First-principles data

crystal & space group & case & functional & remark & result & lab value \\
\hline
tetragonal HgBa2CuO4 & P4/mmm & - & rSCAN & doubtful: it includes the strain energy of another functional's geometry & formation enthalpy -1.80 eV/atom & - \\
LaScHf2O7 & C2 & - & MACE-MPA-0+D3(BJ) (machine-learned potential) & - & mean atomic volume 15.5 Å³ per atom & - \\
orthorhombic In8SeSTe6 & Cmm2 & uniaxially strained by +3% along [001], zero transverse strain & DFT-PBE & - & mean nearest-neighbour distance 2.936 Å; smallest first-neighbour distance of tellurium 2.853 Å; d_max from Te to its first coordination shell 2.871 Å & - \\
hexagonal LaI3 & P63/m & - & DFT-HSE06 & - & calculated Eg 3.10 eV & LaI3 (Cmcm): band gap = 3.3 eV \\
orthorhombic InB3N4 & Pmm2 & - & vdW-DF-cx & - & DOS within ~0.2 eV of EF 0.123 states/eV per atom & - \\
Hg4SSeTe2 & Cm & - & DFT-PBEsol & - & formation enthalpy -0.14 eV/atom & - \\
WMoS4 & - & freestanding sheet, -0.75% equibiaxial in-plane strain & RPBE & - & valence band maximum below the vacuum level 5.63 eV & - \\
tetragonal PbTiO3 & - & uniaxial strain ∥ [110]: +1.5% & MACE-MPA-0 (machine-learned potential) & - & energy difference ΔE with respect to the unstrained lattice 1.762 meV atom⁻¹; uniaxial stress (tension positive) 2.614 GPa & - \\
YSc2In2N5 & Imm2 & - & DFT-r2SCAN & doubtful & hole effective mass (harmonic mean over directions) 0.443 mₑ & - \\
hexagonal LaGa2 & P6/mmm & - & DFT-r2SCAN & - & electronic DOS g(EF) 0.429 states/eV per atom; Fermi velocity averaged over the Fermi surface 5.448 10⁵ m/s & - \\
tetragonal La2FeAlO6 & P4/mmm & - & DFT-PBE & - & formation enthalpy -2.80 eV/atom & - \\
cubic NaCd13 & Fm-3c & - & PET-OMat-S (machine-learned potential) & - & isotropic aggregate VP 2.536 km s⁻¹; shear sound speed (polycrystalline) 0.943 km s⁻¹; elastic-constant Debye temperature TD 109.3 K & - \\
CdZnSiO4 & Imma & - & DFT-PBEsol & doubtful & hole effective mass (harmonic mean over directions) 1.450 mₑ & - \\
trigonal SrPbO3 & P3m1 & - & MACE-MPA-0 (machine-learned potential) & - & formation enthalpy -1.69 eV/atom & SrPbO3 (Pnma): formation enthalpy = -949.4 kJ/mol (powder, 298.15 K, isoperibol solution calorimetry in 6M HCl) \\
Ruddlesden-Popper Ba2PbO4 & I4/mmm & [001]–[110] shear strain: +5.4% & PBEsol+D3(BJ) & - & energy difference ΔE with respect to the unstrained lattice 6.529 meV atom⁻¹; tangential stress 2.232 GPa & - \\
monoclinic HfW2VSi4 & Pm & - & DFT-PBEsol & - & DOS within ~0.4 eV of EF 0.606 states/eV per atom; spin polarization ratio near the Fermi energy 3.88 %; largest atomic spin magnetic moment 0.558 μ_B & - \\